DFT results

Q: What does PBEsol give for orthorhombic Ba2 Cu1 O3 in Immm, No. 71 (uniaxially strained by -1.2% along [010])?
A: The computed VBM–CBM gap is 0.00 eV.

Task: estimate the PBEsol result for tetragonal Au1 F4 Rb1 in P4/mmm, No. 123 (at 5 GPa).
Answer: average DOS within approximately ±0.2 eV of the Fermi level 0.149 states/eV per atom

Measurements on La1 O3 Sc1 (Pnma) find a volume of 13.31 Å³/atom (diffraction).
Q: What does SevenNet-0 (machine-learned potential) give for monoclinic La1 O3 Sc1 in P2/c, No. 13?
A: The volume is 13.9 Å³/atom.

Q: What does r2SCAN+D3(BJ) give for C22H15F2O6P in P1 (remark: doubtful)?
A: The m_h* (harmonic average over directions) is 2.542 mₑ.

Task: estimate the vdW-DF-C09 result for orthorhombic Al1 Ga1 O2 Sc6 in Fmmm, No. 69 (uniaxially strained by -1.5% along [010]).
Answer: computed VBM–CBM gap 0.00 eV

Task: estimate the HSE06 result for Al6Sn5 in R-3c (remark: doubtful: it includes the strain energy of another functional's geometry).
Answer: E_form 0.12 eV/atom

Task: estimate the r2SCAN result for hexagonal Al2 Au3 Sr1 in P6/mmm, No. 191.
Answer: volumetric mass density 9.956 g/cm^3, avg. NN distance r_NN 2.762 Å, cell length a 5.967 Å, c-axis lattice parameter 3.962 Å and average of the 8 shortest interatomic distances from the Au site 2.804 Å

Task: estimate the PET-OMat-S (machine-learned potential) result for trigonal Co7 Cu2 Ru3 in P3m1, No. 156.
Answer: volume 12.0 Å³/atom

Q: What does HSE06+D3(BJ) give for triclinic C2 F6 Hg2 O6 S2 in P-1, No. 2?
A: The lowest zone-centre optic mode frequency (negative when imaginary) is 35.21 1/cm.

Task: estimate the PBEsol result for Rb2BaZn2S4 in C2/m.
Answer: volumetric mass density 3.716 g/cm^3, avg. NN distance r_NN 2.628 Å, cell length a 16.36 Å, b-axis lattice constant 4.093 Å, c-axis lattice parameter 8.468 Å and ∠(a, c) of the conventional cell 116.6 degrees

Q: What does r2SCAN+rVV10 give for monoclinic Cd1 F2 H4 O2 in C2/m, No. 12 (same cell size and shape as H4NiO2F2)?
A: The avg. NN distance r_NN is 1.218 Å and the average of the 6 shortest interatomic distances from the Cd site is 2.183 Å.

Task: estimate the HSE06 result for tetragonal Al1 Ca1 In2 Mn1 in P4/mmm, No. 123 (remark: not the ground state; doubtful).
Answer: computed VBM–CBM gap 0.00 eV